At the DFT-r2SCAN level, Cs2SiS3 [C2/m, No. 12] shows a lowest zone-centre optic mode frequency (negative when imaginary) of 28.98 1/cm, a direction-averaged optical dielectric constant of 3.270 and a static refractive index n(0) averaged over directions of 1.808.

According to DFT-r2SCAN, Sc2Se3 [Immm, No. 71] (remark: without LO-TO splitting) has a top zone-centre optical mode of 279 1/cm.

According to optB88-vdW, Hf3STe3Se2 [P1, No. 1] has an electronic density of states near the Fermi level (within about 0.4 eV) of 0.161 states/eV per atom.

At the HISS+SOC level, VHfTaC3 [P-3m1, No. 164] shows a calculated band gap Eg of 0.00 eV.

According to DFT-PBEsol, Ca2Pd2Cu [Immm, No. 71] has an electronic density of states near the Fermi level (within about 0.2 eV) of 0.344 states/eV per atom, a polycrystalline shear modulus in the Voigt-Reuss-Hill approximation of 30.08 GPa, an E_Hill of 79.65 GPa, a directionally averaged bare plasma frequency of 4.670 eV, a (ρλ)_avg over directions of 16.30 10⁻¹⁶ Ω m² and a Poisson's ratio (Voigt–Reuss–Hill average) of 0.324.

At the DFT-r2SCAN level, SrTa2S5O [Cm, No. 8] (uniaxially strained by +2% along [001]) shows a longest S–neighbour distance in the first coordination sphere of 2.504 Å and a strain averaged over the two transverse directions of -0.418 %.

According to DFT-PBEsol, Cd2Mg4S3Se3 [P3m1] (remark: without LO-TO splitting) has a top zone-centre optical mode of 371 1/cm.

According to SevenNet-l3i5 (machine-learned potential), BeZn2Se3 [P3m1] has a formation energy from the elements of -0.72 eV/atom.

At the HSE06+D3(BJ) level, Ga2Al2Te5Se [Cm, No. 8] shows a calculated band gap Eg of 1.17 eV.

At the rVV10 level, InSbTeSSe [Pm, No. 6] shows a mean atomic volume of 31.7 Å3/atom.

At the DFT-r2SCAN level, TaGe2 [I4/mcm, No. 140] shows an electronic density of states near the Fermi level (within about 0.4 eV) of 0.541 states/eV per atom, a directionally averaged bare plasma frequency of 5.099 eV, an in-plane Drude plasma frequency of 4.780 eV, a bare c-axis plasma frequency ωp,c of 5.682 eV, a (ρλ)_avg over directions of 11.19 10⁻¹⁶ Ω m² and a basal-plane resistivity scaling figure of merit (ρ0λ) of 12.13 10⁻¹⁶ Ω m².

At the PET-OMAD-S (machine-learned potential) level, orthorhombic NiGe shows a lowest zone-centre optic mode frequency (negative when imaginary) of 103.1 1/cm.

At the DFT (LDA) level, MgCeSn [I4/mmm, No. 139] (under biaxial strain of +3% in the (100) plane, other dimensions fixed) shows an electronic density of states near the Fermi level (within about 0.2 eV) of 3.675 states/eV per atom, a degree of spin polarisation around EF of 79.92 % and a largest local magnetic moment (spin contribution) of 0.768 μB. Measurements on unstrained MgCeSn (Pnma) find an ordered moment of 1.45 μB (for Ce, 2 K, neutron powder diffraction).

According to DFT-PBEsol, Fr2Ga2Sb2O [C2/m] has a B0 of 25 GPa.

At the rev-vdW-DF2 level, ScTi2PtN [I4/mcm, No. 140] (remark: doubtful: it includes the strain energy of another functional's geometry) shows a formation energy from the elements of -1.44 eV/atom.

At the DFT (LDA) level, CuGaSn [F-43m, No. 216] shows a mean atomic volume of 18.0 Å3/atom.

At the DFT-PBEsol level, Ge4Sn [C2/m] (remark: without LO-TO splitting) shows a top zone-centre optical mode of 273 1/cm.

At the DFT-r2SCAN level, MgScPtAu [F-43m, No. 216] shows a crystal density of 10.95 g cm⁻³, an average nearest-neighbour interatomic distance of 2.832 Å, a cell parameter a of 6.540 Å and an Au-site bond length averaged over the 8 nearest neighbours of 2.832 Å.

At the DFT-HSE06 level, SrCaLi [P4/nmm] (remark: without LO-TO splitting) shows a top zone-centre optical mode of 242 1/cm.

According to DFT-PBEsol, HgSe [R3m, No. 160] (same cell size and shape as CdSe) has a lowest zone-centre optic mode frequency (negative when imaginary) of 14.72 1/cm.

At the DFT-r2SCAN level, SnSi4C5 [Imm2, No. 44] shows a mean atomic volume of 11.3 Å3/atom.

According to rVV10, Hf2PtSe6 [R-3, No. 148] has a lowest zone-centre optic mode frequency (negative when imaginary) of 20.03 1/cm.

At the PET-MAD-S 1.6 (machine-learned potential) level, MgCd2HgSe4 [I-42m, No. 121] ((001) plane strained biaxially by -2.4%) shows a lowest zone-centre optic mode frequency (negative when imaginary) of 32.87 1/cm.

At the MACE-MPA-0 (machine-learned potential) level, Zr2Ti2PbAs [I4mm] shows a polycrystalline shear modulus in the Voigt-Reuss-Hill approximation of 53.13 GPa, an E_Hill of 139.4 GPa, a C11 of 150.6 GPa, a C12 of 104.6 GPa, a C13 of 103.2 GPa and a C33 of 200.0 GPa.

According to DFT-r2SCAN, B5N4P [I-4, No. 82] has a formation energy from the elements of -0.77 eV/atom.

At the DFT-PBEsol level, FeSi-type RuSi [P213] (-1.5% uniaxial strain along [001]) shows a mean atomic volume of 12.8 Å3/atom.

According to PET-OMat-S (machine-learned potential), Au2ZnSiTe4 [I-4, No. 82] has a formation energy from the elements of -0.14 eV/atom.

According to DFT-HSE06, Na4Zr2Se3S3 [Cm, No. 8] has a calculated minimum direct band gap of 1.960 eV.

At the DFT-r2SCAN level, Ga3In2Bi5 [I-4m2, No. 119] ((100) plane strained biaxially by +0.8%) (remark: without LO-TO splitting) shows a top zone-centre optical mode of 183 1/cm.

At the SevenNet-l3i5 (machine-learned potential) level, Ti2AgPtGa2 [P-6m2] shows a lowest zone-centre optic mode frequency (negative when imaginary) of 62.68 1/cm.

At the HISS level, HfPtS2 [R-3m] shows a calculated band gap Eg of 0.00 eV.

At the DFT-HSE06 level, Th2SiGeSe2 [Immm, No. 71] shows a mean atomic volume of 23.6 Å3/atom.